1. rock-salt SnSe, arsenic incorporated on the selenium sublattice, 1-in-16 replacement: DFT-r2SCAN lattice constant a 6.000 Å, mean distance from the doped site to its 6 nearest neighbours 2.917 Å, change in volume per atom -1.089 %
2. trigonal BaScP<sub>2</sub>O<sub>8</sub> [P-3m1]: DFT-r2SCAN lattice constant a 5.277 Å, lattice constant c 7.426 Å
3. monoclinic intermetallic AgGa<sub>2</sub>Al<sub>5</sub> [C2/m], copper incorporated on the silver sublattice, 1-in-4 replacement: DFT-r2SCAN lattice constant a 7.903 Å, lattice constant b 8.113 Å, lattice constant c 5.610 Å, mean distance from the doped site to its 12 nearest neighbours 2.779 Å, change in volume per atom -1.515 %
4. trigonal HfZrSe<sub>3</sub>Te [P-3m1]: r2SCAN+D3(BJ) lattice constant a 3.810 Å, lattice constant c 25.49 Å
5. InAlS3 [Cmc21]: r2SCAN+D3(BJ) lattice constant a 3.760 Å, lattice constant b 19.25 Å, lattice constant c 6.133 Å, density 3.562 g/cm³, mean distance to the nearest neighbour 2.309 Å, mean distance from S to its nearest neighbour 2.264 Å
6. ScGaAlN3 [P3m1], Ti substituting for Sc, 1 in 4: DFT-r2SCAN lattice constant a 3.005 Å, lattice constant c 7.345 Å, mean distance from the doped site to its 6 nearest neighbours 2.149 Å, change in volume per atom -1.469 %
7. monoclinic strontium calcium lead telluride (SrCa<sub>2</sub>PbTe<sub>4</sub>) [P2/m], bismuth incorporated on the tellurium sublattice (next to 3 Ca, 1 Pb and 2 Sr), 1-in-16 replacement: DFT-r2SCAN lattice constant a 7.976 Å, lattice constant b 4.642 Å, lattice constant c 7.973 Å, mean distance from the doped site to its 6 nearest neighbours 3.307 Å, change in volume per atom 0.586 %
8. monoclinic nickel tungsten oxide (NiWO<sub>4</sub>) [C2/m], gallium incorporated on the nickel sublattice (site 2 of 2), 1-in-4 replacement: DFT-r2SCAN lattice constant a 9.556 Å, lattice constant b 8.723 Å, lattice constant c 7.794 Å, mean distance from the doped site to its 6 nearest neighbours 1.992 Å, change in volume per atom 0.232 %
9. 1T-NbS<sub>2</sub> [P-3m1]: r2SCAN+D3(BJ) lattice constant a 3.369 Å, lattice constant c 5.877 Å [measured: NbS2 (P-3m1): a = 3.42, c = 5.938 Å (film, 293 K, synchrotron powder XRD)]
10. YbRu2Si2 [I4/mmm]: DFT-r2SCAN (remark: doubtful) lattice constant a 4.163 Å, lattice constant c 9.539 Å
11. tetragonal intermetallic Pt<sub>2</sub>CuGa [P4/mmm], gold incorporated on the platinum sublattice, x_Au = 25%: DFT-r2SCAN lattice constant a 3.961 Å, lattice constant c 3.641 Å, mean distance from the doped site to its 12 nearest neighbours 2.727 Å, change in volume per atom 2.290 %
12. monoclinic Nb<sub>5</sub>CrCN<sub>5</sub> [Pm], antimony incorporated on the niobium sublattice (site 5 of 5), 1-in-10 replacement: DFT-r2SCAN (remark: not the ground state) lattice constant a 4.425 Å, lattice constant b 4.431 Å, lattice constant c 7.059 Å, mean distance from the doped site to its 6 nearest neighbours 2.252 Å, change in volume per atom 3.039 %
13. monoclinic intermetallic Zr<sub>2</sub>Pt<sub>2</sub>Ga [C2/c]: DFT-r2SCAN lattice constant a 9.388 Å, lattice constant b 5.655 Å, lattice constant c 7.112 Å, density 11.88 g/cm³, mean distance to the nearest neighbour 2.673 Å, β of the conventional cell 107.9 °
14. trigonal intermetallic CoCu [P3m1], nickel incorporated on the cobalt sublattice (site 5 of 7), x_Ni = 4.76%: DFT-PBEsol lattice constant a 2.473 Å, lattice constant c 28.70 Å, mean distance from the doped site to its 12 nearest neighbours 2.471 Å, change in volume per atom -0.055 %
15. orthorhombic barium tungsten oxide (Ba<sub>2</sub>WO<sub>5</sub>) [Pnma]: DFT-r2SCAN lattice constant a 7.422 Å, lattice constant b 5.735 Å, lattice constant c 11.54 Å [measured: a = 7.383, b = 5.714, c = 11.47 Å (single crystal, single-crystal X-ray diffraction, on the paper's own axes)]
16. tetragonal magnesium cadmium mercury sulfide (MgCdHg<sub>2</sub>S<sub>4</sub>) [I-42m]: DFT-r2SCAN lattice constant a 5.864 Å, lattice constant c 11.61 Å
17. chalcopyrite CuBS<sub>2</sub>, tin incorporated on the copper sublattice, 1-in-8 replacement: DFT-r2SCAN lattice constant a 5.111 Å, lattice constant c 8.946 Å, mean distance from the doped site to its 4 nearest neighbours 2.635 Å, change in volume per atom 3.825 %
18. Ta3V2CN4 [P-6m2]: DFT-r2SCAN lattice constant a 2.892 Å, lattice constant c 13.91 Å
19. SrMg2F6 [P-31m]: DFT-PBEsol lattice constant a 5.248 Å, lattice constant c 5.155 Å, density 3.379 g/cm³, mean distance to the nearest neighbour 2.042 Å, shortest distance between two atoms 1.993 Å
20. orthorhombic ZnP<sub>2</sub>O<sub>4</sub>H<sub>4</sub> [Pmma], fluorine incorporated on the oxygen sublattice (2-fold site), 1-in-16 replacement: r2SCAN+D3(BJ) lattice constant a 6.346 Å, lattice constant b 5.319 Å, lattice constant c 7.293 Å, mean distance from the doped site to its nearest neighbour 1.655 Å, change in volume per atom -0.456 %
21. stannite Ag<sub>2</sub>ZnSnTe<sub>4</sub>, cadmium incorporated on the zinc sublattice, 1-in-4 replacement: DFT-r2SCAN lattice constant a 6.323 Å, lattice constant c 13.05 Å, mean distance from the doped site to its 4 nearest neighbours 2.840 Å, change in volume per atom 1.352 %
22. orthorhombic CuGeO3 [Pmma], Cd substituting for Ge, 1 in 6: r2SCAN+rVV10 (remark: not the ground state) lattice constant a 8.104 Å, lattice constant b 2.965 Å, lattice constant c 4.818 Å, mean distance from the doped site to its 4 nearest neighbours 2.124 Å, change in volume per atom -0.627 %
23. tetragonal La<sub>5</sub>As<sub>4</sub>Bi [I4/mmm]: DFT-r2SCAN lattice constant a 4.458 Å, lattice constant c 31.43 Å
24. orthorhombic intermetallic Mg<sub>2</sub>Au<sub>3</sub>Ag<sub>3</sub> [Immm], mercury incorporated on the gold sublattice (14-fold site), 1-in-12 replacement: DFT-r2SCAN lattice constant a 4.791 Å, lattice constant b 4.792 Å, lattice constant c 12.30 Å, mean distance from the doped site to its 14 nearest neighbours 3.080 Å, change in volume per atom 0.760 %
25. orthorhombic lead tin telluride (Pb<sub>4</sub>SnTe<sub>5</sub>) [Immm]: DFT-r2SCAN lattice constant a 4.598 Å, lattice constant b 6.503 Å, lattice constant c 23.00 Å, density 7.658 g/cm³, mean distance to the nearest neighbour 3.236 Å, shortest distance between two atoms 3.201 Å
26. hexagonal rubidium potassium arsenide (Rb<sub>2</sub>KAs) [P6<sub>3</sub>/mmc], phosphorus incorporated on the arsenic sublattice, 1-in-8 replacement: DFT-r2SCAN lattice constant a 5.870 Å, lattice constant c 10.83 Å, mean distance from the doped site to its 11 nearest neighbours 3.651 Å, change in volume per atom -0.727 %
27. Cu6SnWSe8 [I-4m2], Hg substituting for Cu, 1 in 12: DFT-PBEsol lattice constant a 8.001 Å, lattice constant c 11.31 Å, mean distance from the doped site to its 4 nearest neighbours 2.653 Å, change in volume per atom 3.173 %
28. triclinic Ga<sub>4</sub>Al<sub>2</sub>As<sub>5</sub>Sb [P1], carbon incorporated on the arsenic sublattice (site 2 of 5), 1-in-10 replacement: DFT-r2SCAN lattice constant a 3.923 Å, lattice constant b 6.609 Å, lattice constant c 10.60 Å, mean distance from the doped site to its 4 nearest neighbours 2.042 Å, change in volume per atom -5.328 %
29. rock-salt ScN, vanadium incorporated on the scandium sublattice, 1-in-16 replacement: DFT-r2SCAN lattice constant a 4.485 Å, mean distance from the doped site to its 6 nearest neighbours 2.185 Å, change in volume per atom -1.640 %
30. triclinic lead tin sulfide (PbSn<sub>2</sub>S<sub>3</sub>) [P-1]: DFT-r2SCAN lattice constant a 3.915 Å, lattice constant b 8.803 Å, lattice constant c 10.19 Å
31. triclinic Cs<sub>8</sub>Al<sub>8</sub>AsTe<sub>15</sub> [P1]: DFT-HSE06 lattice constant a 10.65 Å, lattice constant b 10.72 Å, lattice constant c 14.06 Å
32. K3Cu2O4 [Cmcm]: DFT-r2SCAN lattice constant a 6.087 Å, lattice constant b 8.979 Å, lattice constant c 10.83 Å